DFT results

Formula, Space group, Case, Theory, Result, measured
MgBe2N2, P-3m1, -, diffusion Monte Carlo on cohesion (with LDA's fixed nodes), DMC cohesive energy 4.78 eV/atom, -
CrV2O7, C2/m, -, r2SCAN meta-GGA, crystallographic density Dx 3.30 g/cm3; energy relative to competing phases 27 meV atom⁻¹; cohesion energy 5.63 eV/atom; electronic DOS g(EF) 0.06 per eV per atom, -
CsTl2BiBr6, P21/c, -, r2SCAN+rVV10, V/N 37.7 Å3/atom, -
Nb2MoGe2, P4/mbm, non-spin-polarized, r2SCAN meta-GGA, crystallographic density Dx 8.74 g/cm3; cohesion energy 5.58 eV/atom; electronic DOS g(EF) 0.56 per eV per atom, -
SrCaF4, R-3m, "gap: HSE06, wavelength: 589, thickness: 500", r2SCAN meta-GGA, calculated Kane energy EP of the lowest direct interband transition 2.72 eV, -
HgHfO3, R-3c, compare: mixture, PBEsol against the same mixture, E(compound) − E(competing-phase mixture) in PBEsol 85 meV atom⁻¹, -
NaRhTe2, R-3m, -, r2SCAN meta-GGA, V/N 25.4 Å3/atom, -
LiTi2Se3, R-3m, -, r2SCAN meta-GGA, V/N 19.0 Å3/atom, -
ThMo2Si2C, P4/mmm, -, r2SCAN meta-GGA, V/N 16.0 Å3/atom, -
TiRh3B, Pm-3m, -, r2SCAN meta-GGA, crystallographic density Dx 9.22 g/cm3; energy relative to competing phases 159 meV atom⁻¹; electronic DOS g(EF) 0.164 per eV per atom, -
Cs4CdP2, R-3m, -, r2SCAN meta-GGA, calculated Eg 0.99 eV, -
Mn5FeIr4, I41md, -, r2SCAN meta-GGA, max. atomic moment 3.57 μB; net magnetization 0.00 T; absolute spin polarisation at the Fermi level 0.0 %; E(lowest non-FM order) − E(FM) -316 meV per magnetic atom, -
CaBeGe, P-6m2, -, r2SCAN meta-GGA, formation enthalpy -0.48 eV/atom, -
Li2MgCr2O8, P-3, -, r2SCAN meta-GGA, Vox vs. Li 4.08 V; onset voltage of reduction relative to lithium 3.15 V; theoretical Li capacity of the first oxidation plateau 99 mAh/g; first-step Li uptake capacity 119 mAh/g, -
Al3BC, P63/mmc, -, DFT (PBE), V/N 12.3 Å3/atom, -
Na2AuBi, Cmcm, -, HSE06 hybrid DFT, calculated smallest valence-to-conduction band separation at the same k-point 0.67 eV, -
RbAu2Br6Cl, Cc, -, r2SCAN+rVV10, formation enthalpy -0.60 eV/atom, -
Sc2PtAl3, P63/mmc, -, r2SCAN meta-GGA, max. atomic moment 0.31 μB; net magnetization 0.12 T; absolute spin polarisation at the Fermi level 57 %; E(lowest non-FM order) − E(FM) 8 meV per magnetic atom, -
RbVSe2, Fddd, -, DFT (PBEsol), formation enthalpy -0.89 eV/atom, -
LaPtGe, Amm2, -, r2SCAN meta-GGA, crystallographic density Dx 9.74 g/cm3; energy relative to competing phases 15 meV atom⁻¹; cohesion energy 5.69 eV/atom; electronic DOS g(EF) 0.71 per eV per atom, -
tetragonal europium orthovanadate, I41/amd, -, "the Hubbard-I limit (on PBEsol, with multiplets scaled to measurement)", f-ion valence in the Hubbard-I approximation 3; Hubbard-I charge-transfer energy ΔCT (filled bands → f shell) 3.6 eV, -
MnRhO4, Cmmm, -, r2SCAN meta-GGA, max. atomic moment 2.44 μB; net magnetization 0.42 T; absolute spin polarisation at the Fermi level 67 %; E(lowest non-FM order) − E(FM) 11.9 meV per magnetic atom, -
Ce2Pt2In, P4/mbm, -, r2SCAN meta-GGA, V/N 23.6 Å3/atom, -
PtAl3, Cmcm, -, the RPA on formation and cohesion (on PBEsol's orbitals), formation energy from exact exchange plus RPA correlation (EXX+RPA) -0.68 eV/atom, -
plumboselite (Pb3O2(SeO3)), Cmc21, -, r2SCAN+rVV10, crystallographic density Dx 8.08 g/cm3; cohesion energy 4.15 eV/atom, "density = 8.007 g/cm³ (orthorhombic, X-ray density)"
TiIrPt2, P4/mmm, -, r2SCAN meta-GGA, total magnetic moment per atom 0.00 μB/atom, -
Cs2MgMnF6, R-3m, -, r2SCAN+U, crystallographic density Dx 4.63 g/cm3; energy relative to competing phases 4 meV atom⁻¹, -
Ca7Zr3Sb2O18, P1, -, r2SCANh, calculated smallest valence-to-conduction band separation at the same k-point 5.29 eV; crystallographic density Dx 4.68 g/cm3, -
BaSiS3, P212121, -, r2SCAN+rVV10, crystallographic density Dx 3.49 g/cm3; cohesion energy 4.82 eV/atom, -
CaEr2O4, Fd-3m, -, r2SCAN meta-GGA, V/N 15.3 Å3/atom, -
SrAu3In3, Pmmn, -, r2SCAN meta-GGA, crystallographic density Dx 10.33 g/cm3; energy relative to competing phases -30 meV atom⁻¹; cohesion energy 3.31 eV/atom; electronic DOS g(EF) 0.34 per eV per atom, -
lithium orthoborate, P63/m, -, r2SCAN meta-GGA, formation enthalpy -2.40 eV/atom, -